Computed values

## In3Ga2Al3N8 (space group Pm)
DFT (LDA) results
electron band mass: 0.17 m_0

## IrCoAl₂ (space group P4/mmm)
WC results
density of states within about 0.2 eV of the Fermi energy: 0.320 states/eV per atom
Fermi velocity averaged over the Fermi surface: 3.823 10⁵ m/s
spin polarisation in the vicinity of the Fermi level: 15.13 %
highest spin magnetic moment among all atomic sites: 0.253 Bohr magnetons

## MoSeS (space group P-6m2), +1.5% biaxial strain in the (0001) plane, other dimensions held
PBE+D3(BJ) results
theoretical energy band gap: 0.43 eV
expt.: MoSeS (P3m1): optical gap = 1.78 eV (film, 1 layer, 0 K, photoluminescence of the neutral exciton)

## hexagonal Gd2O3 (space group P-3m1)
DFT-PBEsol results
V/N: 13.9 Å³/atom
expt.: Gd2O3 (Ia-3): volume = 15.70 Å³/atom (diffraction)

## ZrPtPd₂Ge₂ (space group P2/m)
DFT-PBE results
a-axis length: 6.235 angstrom
lattice parameter b: 4.041 angstrom
unit-cell parameter c: 8.470 angstrom
density ρ: 10.64 g/cm^3
average distance from each atom to its closest neighbor: 2.644 angstrom
β (conventional cell): 109.6 degrees

## Sn4S2TeSe (space group Pm)
rVV10 results
density ρ: 5.339 g/cm^3
average distance from each atom to its closest neighbor: 2.751 angstrom
a-axis length: 4.699 angstrom
lattice parameter b: 4.223 angstrom
unit-cell parameter c: 11.69 angstrom
β (conventional cell): 90.35 degrees

## SrCa₃Si₈ (space group C222), -1.2% uniaxial strain parallel to [010]
DFT-r2SCAN results
V/N: 21.1 Å³/atom

## ZrTi₃O₈ (space group C222)
DFT-r2SCAN results
a-axis length: 5.426 angstrom
lattice parameter b: 9.914 angstrom
unit-cell parameter c: 5.435 angstrom
density ρ: 4.122 g/cm^3
average distance from each atom to its closest neighbor: 1.946 angstrom

## WCrO₆ (space group P4/mmm)
PET-OMat-S (machine-learned potential) results
V/N: 13.8 Å³/atom

## CrAl3O6 (space group R3), at 6 GPa
SCAN results
highest spin magnetic moment among all atomic sites: 2.826 Bohr magnetons

## Hf₂ZrCN (space group R3m)
DFT-PBEsol results
V/N: 14.4 Å³/atom

## Al₄NPSb₂ (space group R3m), at 1 GPa
DFT-r2SCAN results
volumetric strain: -1.370 %

## CsCl-type AuLu
SevenNet-l3i5 (machine-learned potential) results
G_Hill: 21.20 GPa
VRH Young's modulus: 59.23 GPa
elastic modulus C11: 115.2 GPa
elastic modulus C12: 86.03 GPa
elastic modulus C44: 27.26 GPa
VRH Poisson's ratio: 0.397

## demicheleite-(Br) (BiSBr)
r²SCAN+D3(BJ) results
V/N: 27.5 Å³/atom
expt.: volume = 26.00 Å³/atom (diffraction)

## PtS₂ (space group Pa-3)
DFT-PBEsol results
theoretical energy band gap: 0.00 eV
expt.: PtS2 (P-3m1): band gap = 0.95 eV

## rutile SnO₂ (space group P4₂/mnm), +1.2% (110) biaxial strain
DFT-PBE results
V/N: 13.1 Å³/atom
expt.: unstrained SnO2 (P42/mnm): volume = 11.91 Å³/atom (diffraction)

## Ca₂SbF (space group P4/mmm)
DFT-r2SCAN results
theoretical energy band gap: 0.36 eV

## Zr₃TiO₈ (space group Amm2), -0.5% uniaxial strain parallel to [100]
SevenNet-l3i5 (machine-learned potential) results
V/N: 11.4 Å³/atom

## Mg₃ZnO₄ (space group P3m1)
DFT-PBEsol results
theoretical Eg (direct): 2.152 eV

## hexagonal close-packed Pd
DFT-r2SCAN results
density of states within about 0.2 eV of the Fermi energy: 2.288 states/eV per atom
Fermi velocity averaged over the Fermi surface: 2.469 10⁵ m/s

## CoNiTe₂ (space group P-3m1), at 20 GPa
DFT-PBE results
V/N: 15.8 Å³/atom

## Hf3N4 (space group I-43d)
DFT-r2SCAN results
theoretical energy band gap: 2.22 eV
expt.: Hf3N4 (cubic Th3P4 type, I-43d): band gap = 1.8 eV (nearly direct; spectroscopy combined with theory, soft X-ray spectroscopy)

## TiSnS₄, free-standing 2D crystal, strained -2% along both in-plane axes
DFT-PBEsol results
workfunction: 6.46 eV

## NaAgCl₂ (space group R3m)
WC results
electron band mass: 0.39 m_0

## beta-LiAl (space group Fd-3m), at 7.5 GPa
DFT-PBEsol results
V/N: 14.1 Å³/atom

## HfSnS2Se2 (space group Pm), at 2 GPa
r²SCAN+rVV10 results
theoretical energy band gap: 0.00 eV

## Sr₂HfTiO₆ (space group P4/mmm), +1% (001) biaxial strain
PET-OMAD-S (machine-learned potential) results
V/N: 12.9 Å³/atom

## H2TaNbO6 (space group R3)
PBE0@PBE results
theoretical energy band gap: 4.93 eV

## Mg₂Zn₃O₅ (space group Immm), at 4 GPa
DFT-PBE results
a-axis length: 2.904 angstrom
lattice parameter b: 4.433 angstrom
unit-cell parameter c: 16.78 angstrom
density ρ: 4.991 g/cm^3
average distance from each atom to its closest neighbor: 1.973 angstrom
mean distance between the magnesium site and the 8 closest atoms: 2.430 angstrom

## Zr₂WVO₈ (space group Cmmm)
DFT (LDA) results
total magnetic moment per atom: 0.24 Bohr magnetons per atom

## ScCu₂InO₄ (space group C2/m), -0.75% (001) biaxial strain
MACE-MPA-0 (machine-learned potential) results
strain energy: 1.006 meV per atom
mean in-plane stress σ∥ (positive = tensile): -1.561 GPa

## Mg₆SnSb (space group Amm2)
DFT (LDA) results
ΔHf: -0.07 eV/atom